Computed values

With rVV10, we obtain for rhombohedral Sn2Se3 (R-3m, #166) a single-crystal elastic constant C33 of 47.50 GPa, a single-crystal elastic constant C44 of 3.30 GPa and a Hill-averaged Poisson ratio of 0.407. Calculations on trigonal HfSnS4 (P3m1, #156) (uniaxial strain ε = +3% along [1-100]) with r²SCAN+D3(BJ) yield a lowest Γ-point phonon frequency excluding acoustic modes (imaginary reported as negative) of 21.32 cm⁻¹. Calculations on triclinic WTiZrSnS8 (P-1, #2) with r2SCAN meta-GGA (remark: without LO-TO splitting) yield a top zone-centre optical mode of 361 cm⁻¹. With HSE06 hybrid DFT, we obtain for rhombohedral CdZn3O4 (R3m, #160) (biaxially strained by -1.6% in the (11-20) plane) a strain component in the direction normal to (11-20) of 1.686 %. Calculations on orthorhombic Ba2Au2Sn (Immm, #71) with DFT (PBEsol) yield an elastic Debye temperature θ_D of 161.9 K. With DFT-LDA, we obtain for θ-TaN (P-6m2, #187) a V/N of 10.4 Å³ per atom. As measured, TaN (P-6m2) has a volume of 10.78 Å³/atom (diffraction). Calculations on ZrVSn (I4/mmm) with PET-MAD-S 1.6 (machine-learned potential) yield a bulk modulus B of 117 GPa. With MACE-MPA-0 (machine-learned potential), we obtain for rhombohedral LaOsH6 (R-3m, #166) (remark: doubtful: it relaxed to a cell whose proportions differ from the given one's by over 8%) a lowest Γ-point phonon frequency excluding acoustic modes (imaginary reported as negative) of -362.3 cm⁻¹. With rVV10, we obtain for triclinic Sn3PtS4Se2Te2 (P1, #1) a formation energy from the elements of -0.35 eV atom⁻¹. Calculations on orthorhombic Hf2N2S (Immm, #71) ([010] axis strained by -3.6%, remaining dimensions unchanged) with HSE06 hybrid DFT yield a computed bandgap energy of 3.05 eV. With DFT (PBEsol), we obtain for tetragonal Ca5Se4Te (I4/m, #87) (biaxially strained by -2% in the (001) plane) a V/N of 25.6 Å³ per atom. With HSE06 hybrid DFT, we obtain for tetragonal K3RbS2 (P-4m2, #115) (0.5 GPa) (remark: without LO-TO splitting) a top zone-centre optical mode of 191 cm⁻¹. With HSE06 hybrid DFT, we obtain for hexagonal V4GaSnC2 (P-6m2, #187) a computed bandgap energy of 0.00 eV. Calculations on trigonal K2AgIrCl6 (P-3m1, #164) with DFT-LDA yield a lowest Γ-point phonon frequency excluding acoustic modes (imaginary reported as negative) of -27.32 cm⁻¹. With AM05, we obtain for hexagonal MoSiC2 (P63mc, #186) a D(E) averaged from about 0.2 eV below to about 0.2 eV above E_F of 0.341 states/eV per atom. With DFT (PBEsol), we obtain for tetragonal Li2ClI (I-42d, #122) (+3% (001) biaxial strain, out-of-plane dimension fixed) a computed bandgap energy of 4.22 eV. Calculations on orthorhombic CrRh (Pmma, #51) with RPA@PBEsol (remark: doubtful: it includes the strain energy of another functional's geometry) yield a formation energy from the elements of -0.13 eV atom⁻¹. Calculations on orthorhombic Ti2V2CN3 (Imm2, #44) with r2SCAN meta-GGA yield a formation energy from the elements of -1.38 eV atom⁻¹. Calculations on rhombohedral Na3TeO3F3 (R3, #146) (3 GPa) with DFT (PBEsol) yield a V/N of 12.8 Å³ per atom. With rVV10+U, we obtain for rhombohedral CaCd2ZnTe4 (R3m, #160) a harmonic average of the effective mass of holes over crystal directions of 0.352 mₑ. Calculations on SrSnS2 (R-3m) with DFT (PBEsol) yield a V/N of 25.6 Å³ per atom. With HSE06 hybrid DFT, we obtain for rhombohedral Sc3In3GaN7 (R3m, #160) a computed minimum direct band gap of 2.540 eV and a harmonic average of the effective mass of holes over crystal directions of 0.473 mₑ. Calculations on tetragonal Ti3Pd5 (P4/mmm, #123) (+1.6% (110) biaxial strain, out-of-plane dimension fixed) with r²SCAN+D3(BJ)-ATM yield a D(E) averaged from about 0.2 eV below to about 0.2 eV above E_F of 0.655 states/eV per atom. With HSE06 hybrid DFT, we obtain for trigonal Al3BN3P (P3m1, #156) (at the lattice parameters of Ga3BN3P) a computed minimum direct band gap of 2.054 eV.